Simulation summary

| crystal | symmetry | system | theory | remark | result | experiment |
|---|---|---|---|---|---|---|
| ordered InAs0.5Sb0.5 | C222 | uniaxially strained by -0.5% along [100] | PBE | - | a-axis lattice constant 3.168 Å; b-axis length 8.066 Å; c-axis length 8.083 Å; theoretical density 6.854 g/cc; mean nearest-neighbour (NN) spacing 2.920 Å; minimum first-shell distance around In 2.875 Å | - |
| Li3Al2Bi2 | C2/m | -0.8% biaxial strain in the (100) plane | PBEsol | - | a-axis lattice constant 16.76 Å; b-axis length 4.488 Å; c-axis length 4.331 Å; theoretical density 5.155 g/cc; mean nearest-neighbour (NN) spacing 2.805 Å; minimum first-shell distance around Bi 2.771 Å | - |
| MoLa2N2O2 | P-6m2 | P = 5 GPa | PBE | - | a-axis lattice constant 3.484 Å; c-axis length 9.905 Å; theoretical density 6.917 g/cc; mean nearest-neighbour (NN) spacing 2.214 Å; minimum first-shell distance around O 2.076 Å; longest center-to-vertex distance in the O coordination polyhedron 2.076 Å | - |
| Bi2Mg2Ca | P-3m1 | uniaxially strained by +0.5% along [1-100] | PBEsol | - | a-axis lattice constant 4.751 Å; c-axis length 7.583 Å; theoretical density 5.694 g/cc; mean nearest-neighbour (NN) spacing 2.989 Å; minimum first-shell distance around Mg 2.918 Å; longest center-to-vertex distance in the Mg coordination polyhedron 2.972 Å | unstrained Bi2Mg2Ca (Al2CaSi2 type, P-3m1): density = 5.8 g/cm³ (direct density measurement); unstrained Bi2Mg2Ca (P-3m1): a = 4.73, c = 7.68 Å (diffraction) |
| α-MnS | Fm-3m | - | PBE | not the ground state | a-axis lattice constant 5.102 Å; theoretical density 4.351 g/cc; mean nearest-neighbour (NN) spacing 2.551 Å; minimum first-shell distance around Mn 2.551 Å; longest center-to-vertex distance in the Mn coordination polyhedron 2.551 Å | a = 5.223 Å (rock salt), density = 4 g/cm³ (green form) |
| SnPbSTe | R3m | (0001)-plane biaxial strain: +2.4% | PBEsol | - | a-axis lattice constant 4.414 Å; c-axis length 20.47 Å; theoretical density 7.005 g/cc; mean nearest-neighbour (NN) spacing 3.000 Å; minimum first-shell distance around Pb 2.988 Å; longest center-to-vertex distance in the Pb coordination polyhedron 3.220 Å | - |
| Mn2BiSbO6 | R3 | - | PBEsol | - | a-axis lattice constant 5.519 Å; c-axis length 13.72 Å; theoretical density 7.387 g/cc; mean nearest-neighbour (NN) spacing 2.017 Å; minimum first-shell distance around O 1.942 Å; longest center-to-vertex distance in the O coordination polyhedron 2.143 Å | - |
| beta-WB | Cmcm | - | r2SCAN | - | a-axis lattice constant 3.164 Å; b-axis length 8.463 Å; c-axis length 3.099 Å; theoretical density 15.58 g/cc; mean nearest-neighbour (NN) spacing 2.095 Å; minimum first-shell distance around B 1.866 Å | a = 3.19 Å (oC8, on the paper's own axes), density = 16 g/cm³ (β) |
| ordered Zr0.6Ti0.4O2 | I4/mmm | - | PBE | - | a-axis lattice constant 3.545 Å; c-axis length 25.09 Å; theoretical density 5.577 g/cc; mean nearest-neighbour (NN) spacing 2.158 Å; minimum first-shell distance around Zr 2.191 Å; longest center-to-vertex distance in the Zr coordination polyhedron 2.193 Å | - |
| Al3In | Pm-3m | -1.5% biaxial strain in the (111) plane | PBE | - | a-axis lattice constant 4.229 Å; theoretical density 4.302 g/cc; mean nearest-neighbour (NN) spacing 2.962 Å; minimum first-shell distance around In 2.962 Å; longest center-to-vertex distance in the In coordination polyhedron 3.018 Å; strain perpendicular to the (111) plane 1.311 % | - |
| TiO2 | P3121 | - | PBE | - | a-axis lattice constant 5.751 Å; c-axis length 6.319 Å; theoretical density 2.199 g/cc; mean nearest-neighbour (NN) spacing 1.820 Å | TiO2 (rutile, P42/mnm): density = 4.25 g/cm³ (synthetic) |
| NiAs-type MoN | P63/mmc | - | PBE | - | a-axis lattice constant 2.857 Å; c-axis length 5.673 Å; theoretical density 9.104 g/cc; mean nearest-neighbour (NN) spacing 2.176 Å; minimum first-shell distance around Mo 2.176 Å; longest center-to-vertex distance in the Mo coordination polyhedron 2.176 Å | MoN (hexagonal): density = 9.2 g/cm³ (298 K) |
| Ni21Ca2B6 | Fm-3m | - | PBE | - | a-axis lattice constant 10.64 Å | - |
| Al2GaN3 | P3m1 | (0001)-plane biaxial strain: -0.5% | PBEsol | - | a-axis lattice constant 3.120 Å; c-axis length 15.21 Å; theoretical density 4.292 g/cc; mean nearest-neighbour (NN) spacing 1.902 Å; minimum first-shell distance around Al 1.894 Å; longest center-to-vertex distance in the Al coordination polyhedron 1.899 Å | - |
| Sn3Ga | Fm-3m | P = 3 GPa | PBE | - | a-axis lattice constant 7.339 Å; theoretical density 7.157 g/cc; mean nearest-neighbour (NN) spacing 3.178 Å; minimum first-shell distance around Sn 3.178 Å; longest center-to-vertex distance in the Sn coordination polyhedron 3.178 Å; ΔV/V -5.731 % | - |
| ordered W0.75Mo0.25S0.75Se1.25 | P3m1 | - | PBE+D3(BJ) | - | a-axis lattice constant 3.230 Å; c-axis length 25.07 Å; theoretical density 8.345 g/cc; mean nearest-neighbour (NN) spacing 2.471 Å; minimum first-shell distance around S 2.416 Å; longest center-to-vertex distance in the S coordination polyhedron 2.417 Å | - |
| Al2Ag2Co | R-3m | ferromagnetic | PBE | - | a-axis lattice constant 2.863 Å; c-axis length 32.21 Å; theoretical density 7.162 g/cc; mean nearest-neighbour (NN) spacing 2.607 Å | - |
| Al3Ga2InN6 | Cm | - | PBE | - | a-axis lattice constant 16.83 Å; b-axis length 3.222 Å; c-axis length 5.238 Å; theoretical density 4.904 g/cc; mean nearest-neighbour (NN) spacing 1.929 Å; angle β between the conventional lattice vectors a and c 90.21 ° | - |
| CuGe2SnO5 | P3m1 | (0001)-plane biaxial strain: +0.5% | rev-vdW-DF2 | - | a-axis lattice constant 3.190 Å; c-axis length 15.13 Å; theoretical density 5.076 g/cc; mean nearest-neighbour (NN) spacing 2.026 Å; minimum first-shell distance around O 1.842 Å; longest center-to-vertex distance in the O coordination polyhedron 2.120 Å | - |
| In3GaP2As2 | Cm | +1.6% biaxial strain in the (010) plane | PBE | - | a-axis lattice constant 14.19 Å; b-axis length 4.165 Å; c-axis length 7.440 Å; theoretical density 4.802 g/cc; mean nearest-neighbour (NN) spacing 2.545 Å; minimum first-shell distance around As 2.552 Å | - |
| ordered Ga0.25Al0.75 | C2/m | (001)-plane biaxial strain: -1.5% | PBE | - | a-axis lattice constant 9.483 Å; b-axis length 2.892 Å; c-axis length 4.991 Å; theoretical density 3.708 g/cc; mean nearest-neighbour (NN) spacing 2.849 Å; minimum first-shell distance around Al 2.846 Å | - |
| Cu2Ir | P-3m1 | (0001)-plane biaxial strain: -1.5% | PBE | - | a-axis lattice constant 2.623 Å; c-axis length 6.455 Å; theoretical density 13.78 g/cc; mean nearest-neighbour (NN) spacing 2.573 Å; minimum first-shell distance around Cu 2.548 Å; longest center-to-vertex distance in the Cu coordination polyhedron 2.674 Å | - |
| GaIn2ScO6 | R3 | (0001)-plane biaxial strain: -1.2% | PBE | - | a-axis lattice constant 5.321 Å; c-axis length 14.59 Å; theoretical density 6.133 g/cc; mean nearest-neighbour (NN) spacing 2.038 Å; minimum first-shell distance around Sc 2.057 Å; longest center-to-vertex distance in the Sc coordination polyhedron 2.190 Å | - |
| ZrTiNbN3 | Imm2 | - | PBEsol | - | a-axis lattice constant 3.095 Å; b-axis length 4.391 Å; c-axis length 9.329 Å; theoretical density 7.178 g/cc; mean nearest-neighbour (NN) spacing 2.157 Å | - |
| β-Cu2P2O7 | C2/m | -1% biaxial strain in the (100) plane | PBEsol | not the ground state | a-axis lattice constant 6.990 Å; b-axis length 8.044 Å; c-axis length 4.541 Å; theoretical density 4.157 g/cc; mean nearest-neighbour (NN) spacing 1.601 Å; minimum first-shell distance around Cu 1.905 Å | unstrained Cu2P2O7 (C2/c): density = 4.15 g/cm³ |
| Ga12Mn4Sr | Im-3m | - | PBE | - | a-axis lattice constant 9.270 Å | - |
| MgSiO3 | C2/m | - | PBEsol | - | a-axis lattice constant 10.69 Å; b-axis length 2.800 Å; c-axis length 6.336 Å; theoretical density 3.635 g/cc; mean nearest-neighbour (NN) spacing 1.777 Å; angle β between the conventional lattice vectors a and c 104.8 ° | MgSiO3 (enstatite, orthorhombic, Pbca): density = 3.2 g/cm³ |
| α-SnO | - | (001)-plane biaxial strain: +1% | PBE+D3(BJ) | - | a-axis lattice constant 3.876 Å; c-axis length 4.714 Å; theoretical density 6.317 g/cc; mean nearest-neighbour (NN) spacing 2.253 Å; minimum first-shell distance around O 2.253 Å; longest center-to-vertex distance in the O coordination polyhedron 2.253 Å | unstrained SnO (P4/nmm): density = 6.45 g/cm³ (given as specific gravity); unstrained SnO (litharge type (B10), P4/nmm): a = 3.802, c = 4.836 Å (299 K) |
| Ni3CoB2 | Fmm2 | uniaxially strained by -1% along [001] | PBEsol | - | a-axis lattice constant 4.197 Å; b-axis length 6.974 Å; c-axis length 6.896 Å; theoretical density 8.445 g/cc; mean nearest-neighbour (NN) spacing 2.097 Å; minimum first-shell distance around Co 2.104 Å | - |
| Hf2Na2O5 | P4/mmm | - | PBE | - | a-axis lattice constant 3.992 Å; c-axis length 8.115 Å; theoretical density 6.202 g/cc; mean nearest-neighbour (NN) spacing 2.172 Å | - |
| ordered Sn0.5Ge0.5Se0.5Te0.5 | Pm | - | rVV10 | - | a-axis lattice constant 4.755 Å; b-axis length 4.230 Å; c-axis length 11.77 Å; theoretical density 5.583 g/cc; mean nearest-neighbour (NN) spacing 2.777 Å; angle β between the conventional lattice vectors a and c 91.19 ° | - |
| Ga3PAs2 | Cm | uniaxially strained by -1% along [010] | PBE | - | a-axis lattice constant 6.954 Å; b-axis length 11.89 Å; c-axis length 6.955 Å; theoretical density 4.782 g/cc; mean nearest-neighbour (NN) spacing 2.423 Å; minimum first-shell distance around As 2.453 Å | - |